DFT results

| crystal | symmetry | system | method | remark | result | observed |
|---|---|---|---|---|---|---|
| arsenic(II) sulfide | No. 15 | at 3 GPa | rev-vdW-DF2 | - | volume 21.6 Å³ per atom | AsS (C2/c) at ambient pressure: volume = 25.38 Å³/atom (diffraction) |
| Ta4V6GeSi | No. 164 | -1% biaxial strain in the (0001) plane | PET-OMAD-S (machine-learned potential) | - | volume 14.3 Å³ per atom | - |
| CClN | No. 44 | - | HSE03 | - | computed band gap 6.59 eV | - |
| Ni2Pd | No. 10 | - | GGA-PBEsol | - | density of states within about 0.2 eV of the Fermi level 1.635 states/eV per atom; spin polarisation near the Fermi level -77.76 %; largest spin moment on one atom 0.749 μB | - |
| Na3CrH6 | C2/m | - | r²SCAN | - | onset of strong absorption (10 per μm) 4.286 eV; reflectance at 589 nm 9.732 %; refractive index at 589 nm 1.907; extinction coefficient at 589 nm 0.000; refractive index at 193 nm 1.689; extinction coefficient at 193 nm 0.955 | - |
| Ge3SiC4 | No. 187 | -1% uniaxial strain along [11-20] | r2SCAN+rVV10 | - | hole mass (harmonic mean over directions) 0.668 m_e; energy relative to the unstrained cell 2.149 meV/atom; uniaxial stress, positive in tension -4.478 GPa | - |
| FeCo3Ni3 | No. 160 | - | r²SCAN | - | volume 10.8 Å³ per atom | - |
| Cu2HgGeS2Se2 | Fmm2 | - | SevenNet-0 (machine-learned potential) | - | bulk modulus 60 GPa | - |
| O2BrF | No. 9 | - | PBEsol+D3 | - | hole mass (harmonic mean over directions) 1.315 m_e | - |
| Zr4Au4AlGa3 | No. 215 | - | r²SCAN | - | volume 20.6 Å³ per atom | - |
| V2Re2Se5Te3 | No. 156 | - | rev-vdW-DF2 | doubtful | largest spin moment on one atom 0.746 μB | - |
| LaCu2Ga2 | No. 129 | - | MS-B86bl | - | computed band gap 0.00 eV | - |
| SrNiCl6 | No. 148 | - | GGA-PBEsol | - | formation energy -1.15 eV per atom | - |
| Mg5ZnSTe5 | No. 156 | - | HSE | - | computed smallest direct gap 2.428 eV; hole mass (harmonic mean over directions) 0.530 m_e | - |
| TlAsH4 | C2 | - | AFQMC | - | cohesive energy 2.123 eV/atom | - |
| PbZrN2 | R-3m | on the lattice of CaZrN2 | GGA-PBEsol | - | bulk modulus 257 GPa | - |
| Co2FeAl | No. 225 | +2.4% biaxial strain in the (110) plane | EAM (force field) | - | energy relative to the unstrained cell 11.80 meV/atom; mean in-plane stress, positive in tension 6.019 GPa | - |
| PdNiSn2 | P4mm | - | HSE | - | density of states within about 0.2 eV of the Fermi level 0.259 states/eV per atom; mean Fermi velocity 9.018 10⁵ m/s | - |
| NbV4Ir | No. 216 | - | r²SCAN | - | density 9.593 g/cm³; mean distance to the nearest neighbour 2.604 Å; lattice constant a 6.969 Å; mean distance from the Ir site to its 16 nearest neighbours 2.922 Å | - |
| NbWCr2 | No. 225 | - | mBEEF | - | formation energy 0.12 eV per atom | - |
| SnSiCo6Ge4 | No. 191 | - | PBEsol+DMFT | - | computed band gap 0.00 eV | - |
| NiAu3In | No. 107 | +1% biaxial strain in the (100) plane | r²SCAN | - | volume 16.9 Å³ per atom | - |
| ZnSc2O | No. 166 | - | DFT-LDA | without LO-TO splitting | highest zone-center phonon frequency 451 cm⁻¹ | - |
| HfZrNi2Au | No. 65 | +2% biaxial strain in the (001) plane | BEEF-vdW | - | energy relative to the unstrained cell 8.062 meV/atom; mean in-plane stress, positive in tension 3.626 GPa | - |